DFT results

Calculations on trigonal cobalt disulfide in P-3m1 with r2SCAN+rVV10 yield a volume of 14.9 Å3/atom. Experiment gives CoS2 (Pa-3) a volume of 14.16 Å³/atom (295 K, diffraction). With PBE, we obtain for half-Heusler TaPtGa a volume of 18.6 Å3/atom.